DFT results

HfTaCSi in P4/mmm by PBE → lattice constant a 3.476 Å, lattice constant c 4.963 Å, density 11.06 g/cm³, mean distance to the nearest neighbour 2.458 Å
trigonal HgBe3S2Se2 in P3m1 by WC → theoretical band gap 1.34 eV
AuSbSe2 in C2/m by MACE-MPA-0 (machine-learned potential) (remark: doubtful: it relaxed to a cell whose proportions differ from the given one's by over 8%; without LO-TO splitting) → highest zone-center phonon 149 cm⁻¹
Hf2VSe6, sheet by PBEsol → magnetic moment 0.13 μB per atom
orthorhombic Si2CGe in Pmn21 by PBE → volume 15.1 Å³ per atom
GaSe, sheet by PBEsol → electron affinity 3.76 eV
B1 ScN by LDA → volume 10.8 Å³ per atom; vs measured: volume 10.94 Å³/atom (diffraction)
Ti2ZrMoC4 in C2/m, +0.75% biaxial strain in the (001) plane by PBEsol → density of states within about 0.2 eV of the Fermi level 0.340 states/eV per atom, energy relative to the unstrained cell 1.855 meV/atom, mean in-plane stress, positive in tension 4.487 GPa
rhombohedral In4TeSe2S in R3m, ε_biax = -1.5% in the (0001) plane by MACE-MPA-0+D3(BJ) (machine-learned potential) → volume 29.8 Å³ per atom
cubic RuSi in P213, at the lattice parameters of CoSi by PBEsol (remark: without LO-TO splitting) → highest zone-center phonon 580 cm⁻¹
cubic Ba2ZrTiO6 in Fm-3m by r2SCAN → lowest optical phonon at the zone centre (negative if imaginary) 120.3 cm⁻¹
ordered WS1.5Se0.5, sheet, uniaxially strained by +1% along a shortest lattice vector by PBEsol → transverse strain in the plane -0.201 %
WPt2O6, sheet by PBEsol → work function 7.09 eV
tetragonal CdSnTe2 in P4mm by rev-vdW-DF2 → density 6.306 g/cm³, mean distance to the nearest neighbour 2.968 Å, lattice constant a 5.611 Å, mean distance from the Te site to its 4 nearest neighbours 3.035 Å
tetragonal YBaCuFeO5 in P4mm, ε_biax = -1.5% in the (001) plane by PBEsol → magnetic moment 0.49 μB per atom
L12 Pd3Sn in Pm-3m by PBEsol → volume 15.7 Å³ per atom; vs measured: volume 15.71 Å³/atom (diffraction)